Computed values

[r2SCANh] Sr23CuW7ReO48 [P1]: theoretical band gap E_g = 1.81 eV
[HSE] barium holmium copper sulfide BaHoCuS3 [Cmcm] (remark: 4f levels left out): theoretical band gap E_g = 2.12 eV
[GW (G0W0@r2SCAN)] BiP7 [P213], start: r²SCAN: theoretical band gap E_g = 2.36 eV
[r²SCAN] scandium nickel arsenide ScNiAs [P63/mmc]: theoretical band gap E_g = 0.00 eV
[HSE] chalcopyrite BeSnAs2: theoretical band gap E_g = 1.34 eV
[r2SCAN+rVV10] Tl4AlBr3Cl4 [P63]: theoretical band gap E_g = 2.52 eV
[r2SCAN+rVV10] NaSiSe2 [P-1]: theoretical band gap E_g = 2.14 eV
[HSE] Si8Sb3As8 [P-3]: theoretical band gap E_g = 0.71 eV
[HSE] Na2SbAsTe4 [P2/m]: theoretical band gap E_g = 0.86 eV
[HSE] Na6SrCaBi2O10 [C2]: theoretical band gap E_g = 2.99 eV
[HSEsol] magnesium mercury palladium telluride Mg11Hg4PdTe16 [I-42m]: theoretical band gap E_g = 0.82 eV
[r²SCAN] Cs2KYH4F2 [I4/mmm]: theoretical band gap E_g = 3.12 eV
[r²SCAN] NaCo3Ge4 [R-3m]: theoretical band gap E_g = 0.00 eV
[HSE] NaBiSiO5 [Pnma]: theoretical band gap E_g = 2.03 eV
[HSE] niobium oxide Nb2O5 [I-4]: theoretical band gap E_g = 3.69 eV [expt.: Nb2O5 (phase not stated): band gap = 3.4 eV (approximate)]
[HSE] Li3EuNb20O31N [P1]: theoretical band gap E_g = 0.50 eV
[HSE] Na2LiNbO4 [P2/c]: theoretical band gap E_g = 5.68 eV
[r²SCAN] Tl2Sc6Sb3Te6 [R-3]: theoretical band gap E_g = 0.00 eV
[HSE] zinc platinum oxide Zn2PtO4 [Cm]: theoretical band gap E_g = 3.02 eV
[HSE] LiMgCd3InO6 [C2]: theoretical band gap E_g = 2.31 eV
[r²SCAN] Sm2Zr2O5SeS [P4/nmm] (remark: 4f levels left out): theoretical band gap E_g = 2.07 eV
[r2SCAN+U] lithium aluminum oxide LiAlO2 [I-42d]: theoretical band gap E_g = 5.91 eV
[HSE06+D3] W4(N2)(N3H)(N3)22 [P1]: theoretical band gap E_g = 0.88 eV
[PBE0] Ca16BiSi7O31F [Cm]: theoretical band gap E_g = 6.16 eV
[r²SCAN] cobalt nickel gallium germanide CoNi2Ga3Ge [R-3m]: theoretical band gap E_g = 0.00 eV
[r2SCAN+rVV10] Hg2PdSb2F18 [P-3]: theoretical band gap E_g = 2.46 eV
[r²SCAN] Zr30NiIn4CBi18 [P31m]: theoretical band gap E_g = 0.00 eV
[HSE] tin oxide Sn7O8 [F-43m]: theoretical band gap E_g = 2.28 eV
[r2SCAN+rVV10] Au [Fm-3m]: theoretical band gap E_g = 0.00 eV [expt.: band gap = 0 eV (a metal, no gap)]
[HSE] CuIn5S8 [F-43m]: theoretical band gap E_g = 1.08 eV [expt.: CuIn5S8 (alloy, Fd-3m): band gap = 1.5 eV (optical gap)]
[HSE] Y2TeO6 [P212121]: theoretical band gap E_g = 5.40 eV
[HSE] LiMgSbO4 [I-42d]: theoretical band gap E_g = 4.52 eV